Experimentally, Ga2S3 (monoclinic, Cc) has a density of 3.7 g/cm³ (298 K). With rev-vdW-DF2, we obtain for Ga2S3 (R-3m) a ρ of 4.11 g/cm3 and a signed distance to the hull of all other phases (positive above) of 121 meV per atom.

Calculations on La4Cu3Si3Br (#187) with DFT-r2SCAN yield a ρ of 5.89 g/cm3, a cohesion energy of 4.76 eV per atom and a N(EF) of 0.663 per eV per atom.

With DFT-r2SCAN, we obtain for Ca2LuTaO6 (Pc) a low-frequency dielectric constant of 22.

Calculations on arsenopyrite-type RuSbTe (P21/c) with r²SCAN+rVV10 yield a formation enthalpy of -0.4 eV per atom.

With DFT-r2SCAN, we obtain for Sr3Al2F12 (#230) an atomic volume of 14 Å3/atom.

With r²SCAN+rVV10, we obtain for TiNi8InGa6 (P4/mmm) an atomic volume of 12 Å3/atom.

With DFT-r2SCAN, we obtain for TaRu3 (#221) a shear modulus of elasticity of 140 GPa and an E of 364 GPa.

With DFT-r2SCAN, we obtain for Cu2InGaPb4 (#46) a magnetization M of 0.0 μ_B/atom.

Calculations on Zr5Ir3Au7 (#63) with DFT-r2SCAN yield an atomic volume of 18 Å3/atom.

Calculations on Nb2TeBr3 (#2) with r²SCAN+D4 yield a formation enthalpy of -0.9 eV per atom.

With DFT-r2SCAN, we obtain for Ti3ZnGa6Al2 (#123) an atomic volume of 15 Å3/atom.

Calculations on PtP2O6 (#15) with DFT-r2SCAN yield a formation enthalpy of -1.7 eV per atom.

Calculations on a neutral vacant Cd site (Va_Cd) in Hg2Cd5Zn2Te3Se6 (#1) (at the Cd-rich extreme) with r²SCAN+rVV10 yield a defect formation enthalpy ΔHf of 2.9 eV.

When SrGeO3 (Pm-3m) is measured, the band gap is 2.7 eV (cubic perovskite). With r²SCAN+rVV10, we obtain for SrGeO3 (Pm-3m) a calculated band gap of 1.1 eV.

With r²SCAN+rVV10, we obtain for the ordered Mg0.5Zn0.5Se(010) surface (#31) a surface energy per unit area of 0.5 J/m².

With DFT-HSE06, we obtain for CsYH4 (#127) a calculated band gap of 2.6 eV.